When CaTiF6 (Fm-3m, No. 225) is calculated with r2SCAN, the mean clamped-ion dielectric constant is 2.050, the static refractive index n(0) averaged over directions is 1.432 and the signed birefringence (nε − nω) is 0.000. When YScIn2N4 (P4mm) (-3% uniaxial strain along [001], other dimensions held) is calculated with r2SCAN, the average nearest-neighbor distance ⟨dNN⟩ is 2.209 Å, the minimum first-shell coordination distance d_min of N is 2.171 Å and the maximum first-shell bond length around nitrogen is 2.368 Å. When Sc2YAl2N5 (R-3m, No. 166) is calculated with PET-MAD-S 1.6 (machine-learned potential), the lowest ω_opt(Γ) (< 0 if imaginary) is 103.7 cm^-1 and the basal-plane (⊥ c) lattice thermal conductivity at T = 300 K is 8.810 W/m-K. We ran HSE06 on BaMnZnF6 (P312, No. 149) and found that its calculated band gap is 4.71 eV. When zinc-blende GaN (F-43m) (+2.4% biaxial strain in the (110) plane) is calculated with HSE12s, the calculated Eg^dir is 2.783 eV. Experiment gives unstrained GaN (zincblende, F-43m) a band gap of 3.24 eV (300 K, direct). When InAl5P6 (C222, No. 21) is calculated with PBEsol (remark: without LO-TO splitting), the highest-frequency Γ mode without LO–TO splitting is 442 cm^-1. We ran LAK on TaNb3As2P2 (Cm, No. 8) ((001)-plane biaxial strain: -3.6%, cell clamped out of plane) and found that its calculated band gap is 0.00 eV. When BaGaInS4 (P4/nbm, No. 125) is calculated with PBEsol, the total (electronic + ionic) dielectric constant is 10.4. We ran PBEsol on BaZnGaSi2 (I-4m2, No. 119) and found that its ρλ perpendicular to the c-axis is 17.26 10⁻¹⁶ Ω m², its c-axis resistivity scaling figure of merit (ρ0λ) is 57.81 10⁻¹⁶ Ω m², its νH is 0.249, its longitudinal wave speed cL in a polycrystal is 4.718 km s⁻¹, its transverse acoustic velocity vT in polycrystalline form is 2.728 km s⁻¹ and its Debye temperature from elastic constants is 330.5 K. We ran PBEsol on pyrite-type SiN2 and found that its lowest ω_opt(Γ) (< 0 if imaginary) is 401.9 cm^-1, its mean clamped-ion dielectric constant is 5.582, its static refractive index n(0) averaged over directions is 2.363 and its signed birefringence (nε − nω) is 0.000. We ran HSE06 on Cd2Au3Si (R-3m, No. 166) (same cell size and shape as Cd2Ni3Si) (remark: without LO-TO splitting) and found that its highest-frequency Γ mode without LO–TO splitting is 595 cm^-1. We ran PBEsol on Sn3Ge8Si (P3m1, No. 156) and found that its single-crystal elastic constant C44 is 29.04 GPa, its νH is 0.269, its empirical Vickers hardness estimate is 4.910 GPa, its longitudinal wave speed cL in a polycrystal is 4.424 km s⁻¹, its transverse acoustic velocity vT in polycrystalline form is 2.485 km s⁻¹ and its Debye temperature from elastic constants is 280.2 K. When In2Ga5P7 (R3m, No. 160) is calculated with PBEsol, the me* is 0.10 m_0. When ErMnCo4 (F-43m, No. 216) is calculated with PBEsol, the density is 9.711 g/cm3, the average nearest-neighbor distance ⟨dNN⟩ is 2.529 Å, the unit cell dimension a is 6.791 Å and the mean bond length between the Er site and its 16 nearest neighbours is 2.848 Å. We ran r2SCAN on MgGa2Al2 (I4/mmm, No. 139) and found that its cell volume per atom is 18.6 Å³/atom. We ran PBEsol on SrSbBiO6 (P312, No. 149) (-1.5% [11-20] uniaxial strain) and found that its total (electronic + ionic) dielectric constant is 10.6. We ran optB88-vdW on YAgTeSe (Cmm2, No. 35) and found that its me* is 0.36 m_0. We ran PET-OMAD-S (machine-learned potential) on Ba3Y (Pmm2) and found that its cell volume per atom is 46.7 Å³/atom. When Pt2Mo-type VNi2 (uniaxial [001] strain of +3%, laterally clamped) is calculated with PET-OMAD-S (machine-learned potential) (remark: without LO-TO splitting), the highest-frequency Γ mode without LO–TO splitting is 266 cm^-1. We ran MACE-MPA-0 (machine-learned potential) on Sr3CaBi6 (C2, No. 5) and found that its bulk elastic modulus is 36 GPa. We ran LDA on GaAlN2 (Pmmn) (at 8 GPa) and found that its cell volume per atom is 8.5 Å³/atom. We ran r2SCAN+D3(BJ) on α-AuO2F6 (pressurized to 3 GPa) and found that its maximum first-shell bond length around oxygen is 1.134 Å and its relative change in volume ΔV/V0 is -10.13 %. We ran LDA on SrPbTeO6 (P312, No. 149) and found that its mh* (harmonic average over directions) is 4.236 m_0. When MgLiTe2 (Amm2) is calculated with r2SCAN, the cell volume per atom is 28.3 Å³/atom. When beta-As2Te3 (R-3m) is calculated with r2SCAN+D3(BJ), the cell volume per atom is 28.0 Å³/atom. In experiments on As2Te3 (C2/m), the volume is 28.25 Å³/atom (diffraction). When Co4Ni (Immm, No. 71) is calculated with PBEsol, the cell volume per atom is 10.4 Å³/atom. When AuCu (R-3m, No. 166) is calculated with OFR2 (remark: doubtful: it includes the strain energy of another functional's geometry), the formation enthalpy is 0.03 eV per atom. Experiment gives AuCu (P4/mmm) a formation enthalpy of -17.99 kJ/mol (320 K, liquid tin solution calorimetry). We ran PET-MAD-S 1.6 (machine-learned potential) on In2Ga3As3Bi2 (R3m, No. 160) and found that its lowest ω_opt(Γ) (< 0 if imaginary) is 27.12 cm^-1. When TaPtAl (F-43m, No. 216) (uniaxial [110] strain of -3.6%, laterally clamped) is calculated with PBEsol, the strain energy per atom is 24.33 meV/atom and the uniaxial stress (tension positive) is -11.90 GPa. When ZrNbWAl9 (Fmm2, No. 42) is calculated with PET-OMAD-S (machine-learned potential), the Hill shear modulus is 71.60 GPa, the isotropic Young's modulus in the Voigt–Reuss–Hill (VRH) scheme is 179.1 GPa, the νH is 0.251, the longitudinal wave speed cL in a polycrystal is 6.335 km s⁻¹, the transverse acoustic velocity vT in polycrystalline form is 3.655 km s⁻¹ and the Debye temperature from elastic constants is 481.8 K. We ran LDA on ZrPtGe (F-43m, No. 216) and found that its bulk elastic modulus is 170 GPa. We ran EAM (force field) on Ta2W3Ti2 (R-3m) and found that its Hill shear modulus is 89.08 GPa, its isotropic Young's modulus in the Voigt–Reuss–Hill (VRH) scheme is 233.2 GPa, its single-crystal elastic constant C11 is 340.4 GPa, its single-crystal elastic constant C12 is 146.5 GPa, its single-crystal elastic constant C13 is 125.9 GPa and its single-crystal elastic constant C33 is 353.8 GPa.